First-principles data

Within r2SCAN meta-GGA, monoclinic discandium trisulfide (C2/m) is found to have a calculated band gap of 1.31 eV. Experimentally, Sc2S3 (Fddd) has a band gap of 2.53 eV (powder, diffuse reflection spectroscopy).
orthorhombic Ir₂NbZr₂ (Immm) was studied in r2SCAN meta-GGA, where its formation energy equals -0.67 eV per atom.
Within MACE-MPA-0 (machine-learned potential), rhombohedral Zn₄Mg₃O₇ (R3m) ((0001) in-plane biaxial strain of +2%) is found to have a volume of 12.7 Å³ per atom.
orthorhombic SnV₂Ti (Ama2) was studied in SevenNet-0 (machine-learned potential), where its lowest optical phonon at the zone centre (negative if imaginary) equals 58.99 cm⁻¹.